LuNiGe2 (Cmcm) by DFT-r2SCAN => integrated solar absorptance A_sol of an optically flat surface 44 %, −Re(ε)/Im(ε) at a wavelength of 633 nm 0.00, reflectance (633 nm) 49 %, visible light transmittance of a film 10 nm thick 27 %, polarization-dependent reflectance difference (633 nm) 14 points, average interband ε_2 from 800 to 2500 nm 30.9
K4PN3 (R3), start: r²SCAN by GW (G0W0@r2SCAN) => theoretical band-gap energy 2.69 eV
Y₄Ge₂C (I4/mmm) by DFT-r2SCAN => ρ 5.11 g/cc, formation energy with respect to competing phases 35 meV per atom, crystal binding energy relative to isolated atoms 5.35 eV per atom, electronic density of states at the Fermi level N(E_F) 0.07 per eV per atom
IrOsO4 (Cmmm) by DFT-r2SCAN => ρ 11.61 g/cc, crystal binding energy relative to isolated atoms 5.47 eV per atom, electronic density of states at the Fermi level N(E_F) 0.187 per eV per atom
InNbCl₆ (P312) by r2SCAN+rVV10 => ρ 3.13 g/cc, formation energy with respect to competing phases 103 meV per atom, crystal binding energy relative to isolated atoms 3.61 eV per atom
LiAg₂ (P6/mmm) by DFT-r2SCAN => magnetic moment 0.00 μ_B/atom
K₃Cu₂S₃ (P-62m) by DFT-r2SCAN => electrical resistivity at 300 K 67.6 μΩ-cm
CaPd₃C (Pm-3m) by DFT-r2SCAN => cell volume per atom 15.3 A^3/atom
Ba2InSbO6 (Fm-3m) by DFT-r2SCAN => electronic dielectric constant 4.26, lowest zone-centre optical mode frequency 59 cm^-1, max. Gamma-point phonon frequency (incl. LO/TO splitting) 750 cm^-1, average polar-mode frequency ⟨ω⟩ 171 cm^-1
NaBi₂InO₆ (P3) by DFT-r2SCAN => compression modulus 104 GPa
CsCl-type thallium bromide (Pm-3m) by G0W0@r2SCAN (with r2SCAN's spin-orbit coupling added) => minimum vertical band gap from one-shot GW with spin-orbit coupling 3.05 eV, theoretical ΔE_g (direct minus fundamental, SOC-corrected G0W0) 0.41 eV
In₄As₂Se₃ (Imm2) by r2SCANh => theoretical lowest direct bandgap 1.01 eV, ρ 5.24 g/cc
SrHf₃P₄ (R-3m) by phonons alone in PBEsol, at 300 K => electron mean free path at 300 K 6.8 nm
LiBI₄ (I-4) by r2SCAN, of the electrons alone, at long wavelengths => n_max − n_min 0.040, RI 1.929
Sc₂O (I4₁/amd) by DFT-r2SCAN => ρ 3.77 g/cc, electronic density of states at the Fermi level N(E_F) 0.52 per eV per atom
BaHfN₂ (P6₃/mmc) by DFT-r2SCAN => cell volume per atom 15.4 A^3/atom
Li2Si6O13 (P-1) by r2SCAN+rVV10 => enthalpy of formation -2.93 eV per atom
TlTaWO₆ (Imma) by DFT-r2SCAN => enthalpy of formation -2.44 eV per atom
Rb2HfF6 (Fm-3m) by DFT-r2SCAN => ρ 4.52 g/cc, formation energy with respect to competing phases 51 meV per atom, crystal binding energy relative to isolated atoms 5.11 eV per atom
ClO₂F₇ (C2) by DFT-HSE06 => theoretical lowest direct bandgap 5.37 eV
Ga4P4Se3S13 (P1) by r2SCAN+rVV10 => theoretical lowest direct bandgap 2.28 eV
zinc blende boron phosphide (F-43m) by PBEsol, Reuss's bound at 300 K => Reuss lower bound on the bulk modulus at T = 300 K from GGA-PBEsol 165 GPa; vs observed: bulk modulus 173 GPa (zinc blende, elastic measurements)
YHTe (P-6m2) by HSE06 with spin-orbit coupling => HSE06+SOC band gap 2.11 eV, VBM spin splitting (HSE06) 0.000 meV, α_R (VBM, HSE06) 0.00 eV Å, HSE06 spin splitting at the conduction band minimum 6 meV, CBM Rashba splitting coefficient calculated with HSE06 0.14 eV Å, ΔE_valley (VBM, HSE06) 0.000 meV
VO(OH) (vanadium oxyhydroxide) (Pc) by r2SCAN+D4 => cell volume per atom 8.2 A^3/atom